Simulation summary

[DFT-PBEsol] ZnTa2O6 (C2): incompressibility = 108 GPa
[hybrid DFT (HSE06)] CsRb5Mg5Br2Cl14 (I4mm): calculated band gap = 4.98 eV
[r2SCAN+rVV10] AlCdBS4 (I-4): calculated smallest valence-to-conduction band separation at the same k-point = 3.19 eV
[DFT-PBEsol] Al3Cd2Ag4 (R-3m): density = 7.95 g cm⁻³, signed distance to the hull of all other phases (positive above) = 27 meV/atom, density of states at the Fermi level = 0.31 per eV per atom
[HSE06+D3] Cu2LiSbS4 (I-42m): calculated smallest valence-to-conduction band separation at the same k-point = 1.54 eV, calculated band gap with SOC = 1.53 eV, density = 4.14 g cm⁻³, signed distance to the hull of all other phases (positive above) = 2 meV/atom
[HSEsol] Ag2GeS3 (Cc): calculated smallest valence-to-conduction band separation at the same k-point = 2.08 eV, calculated band gap with SOC = 2.00 eV, density = 5.01 g cm⁻³, signed distance to the hull of all other phases (positive above) = -10 meV/atom [experiment: Ag2GeS3 (Cmc21): smallest direct gap = 2.13 eV (powder, UV-vis diffuse reflectance), band gap = 2.04 eV (powder, UV-vis diffuse reflectance); Ag2GeS3 (orthorhombic, Cmc21): density = 4.828 g/cm³ (calculated from lattice parameters, X-ray)]
[DFT (r2SCAN)] SrZn2As2O8 (P2_1/c): density = 4.24 g cm⁻³, signed distance to the hull of all other phases (positive above) = -23 meV/atom, atomisation energy per atom = 4.44 eV per atom
[hybrid DFT (HSE06)] MoScO3 (P-1): calculated band gap = 2.71 eV
[r2SCANh] Ti2TaPo(PO4)6 (R3) (remark: the magnetic order is undecided): maximum local magnetic moment = 0.12 μ_B, magnetisation μ0M = 0.00 T
[DFT (r2SCAN)] Ag2In2SF6 (Fd-3m): cell volume per atom = 16.2 Å^3/atom
[r2SCAN+rVV10] Nb3In4O6 (P-6m2): incompressibility = 122 GPa
[DFT-PBEsol] Ni6NbSi (Pm-3m): density = 8.79 g cm⁻³, signed distance to the hull of all other phases (positive above) = 53 meV/atom, density of states at the Fermi level = 0.52 per eV per atom
[hybrid DFT (HSE06)] AgSbO3 (R-3c): calculated smallest valence-to-conduction band separation at the same k-point = 1.17 eV, density = 7.79 g cm⁻³, signed distance to the hull of all other phases (positive above) = 118 meV/atom [experiment: AgSbO3 (Fd-3m): band gap = 2.3 eV (powder, spectroscopic ellipsometry)]
[r2SCAN+rVV10] Zn5Sr4Na2Si5 (R3m): calculated band gap = 0.00 eV
[DFT (r2SCAN)] La6O10(11-2) (C2/m): IP = 4.92 eV
[RPBE] Hf8YCaC3N7(113) (P2/m): RPBE ΔE_ads(*N) = 0.02 eV
[DFT (r2SCAN)] Bi2CoIrSe2 (P21), (001) surface (remark: on (001), next to Ir): dissociative chemisorption energy of H2 with fragments on neighbouring sites at the r²SCAN level = -0.57 eV
[DFT (r2SCAN)] Al5ZnRh6 (Immm): calculated band gap = 0.00 eV
[DFT (r2SCAN)] GaFe4Te (P-62m): magnetization M = 1.74 μ_B/atom
[DFT (LDA)] Cu2Mg3 (P4_132): magnetization M = 0.00 μ_B/atom
[RPBE] Mo3Sb6As (I4/mmm) (remark: −0.30 eV on another face): RPBE ΔE_ads(*H) = 0.08 eV
[DFT (r2SCAN)] Sr11P6O2 (P-4m2): magnetization M = 0.00 μ_B/atom
[HISS] Mg4ZnS5 (P21): calculated Eg (HISS) = 4.90 eV, calculated excess of the smallest direct bandgap over the fundamental bandgap at the HISS level = 0.00 eV
[DFT (r2SCAN)] Fe9MoSb3 (Ama2): formation energy from the elements = 0.14 eV per atom
[DFT (r2SCAN)] GaPtHf (P-62c): magnetization M = 0.00 μ_B/atom
[r2SCAN+rVV10] Zn2PtLi(221) (Fm-3m): E_surf = 1.40 J/m²
[DD-r2SCANH with spin-orbit coupling] Zr3O3N2 (Cmcm): calculated band gap = 4.65 eV
[DFT (r2SCAN)] Sn2AgPd5 (Pbam): cell volume per atom = 16.4 Å^3/atom
[DFT (r2SCAN)] CdBiSbO6(0001) (P312) (remark: may be polar): E_surf = 1.27 J/m²
[r2SCANh] Mo7MnMg23LiN32 (Cm): calculated band gap = 2.26 eV
[hybrid DFT (HSE06)] lead pyroarsenate (Pb2As2O7) (C2/m): calculated band gap = 3.58 eV
[r2SCAN+rVV10] RuScBa3AsO4 (P4/nmm): incompressibility = 94 GPa